First-principles data

When In0.5Al0.5P (zincblende random alloy, F-43m) is measured, the smallest direct gap is 2.6 eV (film, low-temperature optical absorption). At the DFT (PBE) level, trigonal ordered In0.5Al0.5P [P3m1] (with the lattice vectors of GaAlP2) shows a calculated bandgap of 1.36 eV.